Crystal; Symmetry; Theory; Result; measured
rhombohedral Be2CoCrO4; R-3m; r2SCAN+U; computed Eg (direct) 1.37 eV; -
rhombohedral silver metaniobate; R3c; r2SCANh; "computed Eg (direct) 3.40 eV; mass density 6.77 g/cc; energy above the convex hull of competing phases 10 meV/atom"; "AgNbO3 (Pbcm): band gap 2.8 eV (polycrystal, UV-vis absorption); AgNbO3 (phase not stated): density 6.8 g/cm³ (theoretical (X-ray) density)"
monoclinic CsCoCl4; C2/c; r2SCAN+U; computed Eg (direct) 0.97 eV; -
monoclinic rubidium tetraiodozincate; P2_1/m; HSE; computed Eg (direct) 4.16 eV; -
triclinic NaF(BF4); P-1; r²SCAN; computed Eg (direct) 3.97 eV; -
monoclinic monopotassium phosphate; Cc; r²SCAN; computed Eg (direct) 6.21 eV; KH2PO4 (I-42d): band gap 6.95 eV (298 K)
triclinic Rb2CuP3S9; P-1; HSEsol; "computed Eg (direct) 3.28 eV; mass density 2.45 g/cc; energy above the convex hull of competing phases -20 meV/atom"; -
orthorhombic iron sesquioxide; Cmce; r2SCAN+U; computed Eg (direct) 2.11 eV; Fe2O3 (corundum, R-3c): smallest direct gap 2.58 eV (photoelectrochemical spectral response)
cubic Li4RhF7; F-43m; HSE; computed Eg (direct) 4.30 eV; -
monoclinic BaZr2F10; P2_1/c; PBE0; "computed Eg (direct) 9.82 eV; mass density 3.63 g/cc; energy above the convex hull of competing phases 12 meV/atom"; BaZr2F10 (β): density 4.35 g/cm³
hexagonal Sr3OsN3; P6_3/m; r²SCAN; computed Eg (direct) 0.20 eV; -
orthorhombic Sc2Se2IBr; Pmm2; HSE; computed Eg (direct) 2.34 eV; -
tetragonal Tl2PtI6; P4/mnc; HSE; computed Eg (direct) 1.41 eV; -
hexagonal LiIrP2; P6_3/mmc; HSE; computed Eg (direct) 0.61 eV; -
rhombohedral Sr2(BN2)(N3); R-3m; HSE; computed Eg (direct) 3.67 eV; -
orthorhombic CsBaI3; Cmcm; HSE; computed Eg (direct) 4.81 eV; -
rhombohedral lutetium scandium oxide; R3c; HSE; computed Eg (direct) 6.31 eV; -
PdGa2S4; P42/mnm; HSE; computed Eg (direct) 2.69 eV; -
alpha-quartz silicon(IV) oxide; -; r²SCAN; computed Eg (direct) 6.89 eV; SiO2 (P42/mnm): optical gap 8.75 eV (single crystal, 290 K, optical absorption threshold)
fluorite zirconium oxide; -; HSE; computed Eg (direct) 5.40 eV; ZrO2 (monoclinic, P21/c): smallest direct gap 5.3 eV (electron energy loss spectroscopy)
Li2ThF6; I4/m; HSE; "computed Eg (direct) 9.54 eV; mass density 4.46 g/cc; energy above the convex hull of competing phases 78 meV/atom"; -
rhombohedral Tl2HgO2; R-3m; HSE; computed Eg (direct) 2.00 eV; -
RaBa2Mn2O8; R-3m; GGA-PBEsol; computed Eg (direct) 1.26 eV; -
monoclinic trivanadium heptaoxide; Cc; r2SCAN+U; computed Eg (direct) 1.06 eV; -